Calculated properties

Within PBE, Fe3RhCo2 (Pmma) (+0.8% uniaxial strain along [001]) is found to have a volume of 12.2 Å³/atom.
Within r2SCAN, SbFeSe3 (R3c, #161) is found to have a net magnetic moment of 0.00 μB/atom.
the Ag-Cu-In compound AgCu2In (R-3m, #166) (at 4.5 gigapascals) was studied in r2SCAN, where its lattice constant a equals 4.391 Å, its lattice constant c equals 21.40 Å, its density equals 9.753 g/cm³, its mean distance to the nearest neighbour equals 2.615 Å and its mean distance from the In site to its 14 nearest neighbours equals 2.870 Å.
Within PBE, YLuO3 (R32) (+2% biaxial strain in the (11-20) plane, other dimensions held) is found to have an energy relative to the unstrained cell of 10.20 meV/atom and a mean in-plane stress, positive in tension of 5.809 GPa.
Within PBEsol, ordered In0.5Ga0.5N (P3m1, #156) (at 9 gigapascals) is found to have a calculated band gap of 0.47 eV. Measurements on In0.5Ga0.5N (alloy, wurtzite, P63mc) find a band gap of 1.75 eV (film, 295 K, optical absorption).
CdZnO2 (P-4m2) (at 4 GPa) was studied in SevenNet-0 (machine-learned potential), where its volume equals 14.1 Å³/atom.
Within LDA, zinc blende GaAs is found to have a volume of 22.1 Å³/atom. When it is measured, the volume is 22.59 Å³/atom (diffraction).
Within PBE0@PBE, LaYAlGaO6 (R3) is found to have a calculated smallest direct gap of 6.988 eV.
Within HSE06, EuCO3 (R3m) is found to have a largest spin moment on one atom of 6.731 μB.
Within GFN1-xTB (tight binding), ordered Ge0.25Si0.75C (R3m, #160) (at 20 gigapascals) is found to have a volume of 10.5 Å³/atom.
the Fe-Co-Ni compound Fe6Co5Ni (Cmmm, #65) ((100) biaxial strain, ε = +2%) was studied in EAM (force field), where its volume equals 11.5 Å³/atom.
Within PBEsol, ordered In0.4Ga0.4Al0.2P (Cm, #8) ((010) biaxial strain, ε = +2%) is found to have a volume of 22.7 Å³/atom.
Within SevenNet-l3i5+D3(BJ) (machine-learned potential), ordered Hf0.2Zr0.8O2 (I4/mmm, #139) is found to have a volume of 11.1 Å³/atom.
Within LDA, Sn2SbTaO6 (Pmm2, #25) (remark: doubtful) is found to have a hole mass (harmonic mean over directions) of 0.757 m_e.
Within PET-MAD-S 1.6 (machine-learned potential), the Ti-Ga compound Ti5Ga4 (P6_3/mcm, #193) ((0001) biaxial strain, ε = -2.4%) is found to have an energy relative to the unstrained cell of 16.40 meV/atom and a mean in-plane stress, positive in tension of -7.110 GPa.
Within PBE, PbNaO2 (lead sodium oxide) (P4/mmm, #123) is found to have a density of states within about 0.2 eV of the Fermi level of 0.187 states/eV per atom, a mean Fermi velocity of 7.367 10⁵ m/s, a shear modulus (Hill average) of 52.83 GPa, a Young's modulus (Hill average) of 132.7 GPa, an elastic constant C11 of 150.3 GPa and an elastic constant C12 of 61.99 GPa.